First-principles data

HSE06 predicts that NaGaO₂ in No. 122 has a volume of 13.0 Å³/atom. Measurements on NaGaO2 (Pna21) find a volume of 13.12 Å³/atom (diffraction).

PBE gives Be₂SiC₂ in No. 137 a volume of 8.3 Å³/atom.

r2SCAN predicts that Ca₃AgRuO₆ in No. 167 has a calculated least direct gap of 1.20 eV.

HSE06 predicts that famatinite Cu3SbS4 in I-42m has a calculated band gap of 0.42 eV. Measurements on Cu3SbS4 (I-42m) find a band gap of 0.74 eV (famatinite, 298 K).

a learned potential, on a structure that the potential relaxed and DFT didn't gives Rb₂MgTi₅O₁₂ in No. 11 a volume by a learned potential, on a structure that it relaxed and DFT didn't of 12.50 Å³ per atom, a formation energy by a learned potential, on a structure that it relaxed and DFT didn't of -2.997 eV per atom and an energy above rivals by a learned potential, on a structure that it relaxed and DFT didn't of 127 meV per atom.

r²SCAN+U gives K2CoMnF6 in P4/mmm a largest atomic moment of 4.19 μB, a magnetisation of 0.00 T and a lead of parallel spins over the best other order of -44 meV per magnetic atom.

r²SCAN+D4 predicts that ScZr₃Cl₄ in No. 12 has a calculated band gap of 0.00 eV.

HSE06 gives LiOH in No. 129 a calculated band gap of 5.97 eV.

r²SCAN+rVV10 predicts that RaGeF4 in Aem2 has a net magnetic moment of 0.00 μB/atom.

PBE gives BaNiFeF7 in Imma a formation energy of -2.56 eV/atom.

r2SCAN gives Cs₂CP₂ in No. 12 a net magnetic moment of 0.00 μB/atom.

r2SCAN gives CoNi5Rh in Cm a largest atomic moment of 2.10 μB, a magnetisation of 0.98 T, a size of the spin polarisation at Fermi level of 73 % and a lead of parallel spins over the best other order of 58 meV per magnetic atom.

r²SCAN+rVV10 gives SrCdSb2 in Imm2 a formation energy of -0.70 eV/atom.

r²SCAN+U predicts that FeNb₂O₆ in No. 1 has a formation energy of -2.64 eV/atom.

r²SCAN+rVV10 predicts that BaHgSe₂ in No. 26 has a volume of 31.0 Å³/atom. When it is measured, the volume is 30.76 Å³/atom (153 K, diffraction).

HSE06 gives KRaBi in F-43m a calculated band gap of 0.86 eV.

DD-r²SCANH gives MgAlSiN₃ in No. 4 an excess of the least direct gap over the band gap by DD-r2SCANH of 0.27 eV.

PBEsol+U+V predicts that Rb₃FeO₂ in No. 136 (element: Fe) has a mean U by linear response of 8.11 eV, a mean V to the ligands by linear response of 1.05 eV and a d share of the valence-band top by PBEsol+U+V of 26 %.

r2SCAN gives M'-YTaO4 in P2/c a shear modulus of 76 GPa and a Young's modulus of 197 GPa. Measurements on YTaO4 (P2/c) find a Young's modulus of 182 GPa (film, nanoindentation).

r²SCAN+U fit to orders, mean field predicts that LaCrO3 in Pnma (transition: Néel) has a mean-field Néel temperature by the fit to orders of 243 K.

r²SCAN+rVV10 predicts that Cd₃BeS₄ in No. 63 has a volume of 22.8 Å³/atom.

r2SCAN gives La₂Pt₃Ge₅ in No. 129 a volume of 19.9 Å³/atom.

r²SCAN+U gives Na₇Ni₃O₁₀ in No. 12 a calculated band gap of 0.00 eV.

PBEsol gives Th₄Ni₃Rh in No. 11 a volume of 21.0 Å³/atom.

r2SCAN predicts that Na₃OsO₅ in No. 152 has a largest atomic moment of 0.35 μB, a magnetisation of 0.00 T and a lead of parallel spins over the best other order of -5 meV per magnetic atom.

r2SCAN predicts that RbK₃S₂ in No. 99 has a volume of 32.8 Å³/atom.

r²SCAN+rVV10 predicts that TiOF in Cmmm has a largest atomic moment of 0.70 μB, a magnetisation of 0.00 T and a lead of parallel spins over the best other order of -44 meV per magnetic atom.

r²SCAN+U gives CuVF₈ in No. 4 a net magnetic moment of 0.00 μB/atom.

r²SCAN+rVV10 gives cubic spinel CoFe₂O₄ a largest atomic moment of 3.85 μB, a magnetisation of 1.08 T, a size of the spin polarisation at Fermi level of 8 % and a lead of parallel spins over the best other order of -151 meV per magnetic atom. As measured, it has a saturation magnetisation of 0.534 T (spinel, 298 K).

r2SCAN predicts that KAgO₂ in No. 12 has a formation energy of -0.77 eV/atom.

optB86b-vdW gives AcCl₂F in No. 11 a formation energy of -3.29 eV/atom.

r2SCAN gives Sr₂MgIrO₆ in No. 87 a density of 6.62 g/cm³ and a cohesive energy of 5.27 eV/atom.